DFT results

vanadia (V$_2$O$_5$) (No. 12); r²SCAN; average volume per atom 12.8 Å³ per atom [measured: volume = 12.42 Å³/atom (diffraction)]